Calculated properties

| Crystal | Symmetry | System | experiment | Theory | Remark | Volume [Å³ per atom] |
|---|---|---|---|---|---|---|
| rhombohedral AgAlF6 | R-3 | - | - | PBEsol | - | 12 |
| orthorhombic CH3Cl | Cmc21 | - | - | PET-OMAD-S+D3(BJ) (machine-learned potential) | - | 11 |
| rhombohedral Cd5Se2Te5Zn2 | R3m | +2.4% uniaxial strain parallel to [0001] | - | PBEsol | - | 31 |
| trigonal Al6AsN5 | P31m | - | - | LDA | - | 12 |
| ZrC12 | Fm-3m | - | - | TM | - | 7 |
| trigonal Fe3Mn2Ni5 | P3m1 | - | - | PBEsol | doubtful | 10 |
| cubic H6Rb3Rh | Fm-3m | at 6 gigapascals | - | r2SCAN | - | 14 |
| rhombohedral NaRhSe2 | R-3m | - | - | MACE-MPA-0 (machine-learned potential) | - | 21 |
| trigonal BaPd2Sb2Zr | P-3m1 | ε_biax = -1.5% in the (0001) plane | - | PBEsol | - | 24 |
| orthorhombic ordered Ta0.625Nb0.375N | Amm2 | - | - | WC | - | 11 |
| monoclinic Cu11Mn3 | C2/m | - | - | PBEsol | - | 12 |
| tetragonal GaIr4La2Sn3 | P-4m2 | - | - | HSE06 | - | 21 |
| cubic Ag3O4P | - | -1.6% uniaxial strain parallel to [001] | unstrained Ag3O4P (P-43n): volume 13.68 Å³/atom (diffraction) | MACE-MPA-0 (machine-learned potential) | - | 14 |
| TaRhNi4 | F-43m | +2% biaxial strain in the (111) plane | - | PET-OMat-S (machine-learned potential) | - | 13 |
| tetragonal CoCuPt4Ru2 | P4/mmm | - | - | r2SCAN | doubtful | 14 |
| tetragonal GeLu2Te | I-42d | - | - | PBEsol | - | 35 |
| orthorhombic HgLi2Se4Si | Aem2 | - | - | PBEsol | - | 24 |
| tetragonal Li8Pd | I4/mmm | - | - | PBEsol | - | 17 |
| monoclinic Ge | C2/m | - | Ge (Fd-3m): volume 22.64 Å³/atom (298 K, diffraction) | r2SCAN0 | - | 23 |
| tetragonal Br4Te | I41/amd | - | - | PET-MAD-S 1.6+D3(BJ) (machine-learned potential) | - | 34 |
| rhombohedral Au2GaNiSc4 | R-3m | - | - | MACE-MPA-0 (machine-learned potential) | - | 19 |
| C4H6N4O3Se2 | P-1 | - | - | r2SCAN+D4 | - | 11 |
| orthorhombic Mg3S2Te3Zn2 | Imm2 | - | - | PET-MAD-S 1.6 (machine-learned potential) | - | 27 |
| orthorhombic CuNiP2Sr | F222 | atomic ordering with F222 symmetry | - | PET-OMat-S (machine-learned potential) | - | 16 |
| tetragonal AlCd3Pt4 | I4/mmm | - | - | HSEsol | - | 16 |
| monoclinic CdHgTe4Zn2 | Cm | ε_biax = -1% in the (001) plane | - | Stillinger-Weber (force field) | - | 31 |
| tetragonal BiNd2O2 | I4/mmm | - | - | PBEsol | - | 21 |
| cubic Au3Bi4La3 | I-43d | at 2 gigapascals | - | r2SCAN | - | 27 |
| Hf4Si2GeZn | P-6m2 | - | - | r2SCAN | - | 20 |
| trigonal Cd4Hg2S3Se3 | P3m1 | - | - | PBEsol | - | 27 |
| Mn2C | P63/mmc | - | - | HSE06 | - | 8 |
| rhombohedral CSi7Sn8 | R3m | - | - | BEEF-vdW | - | 27 |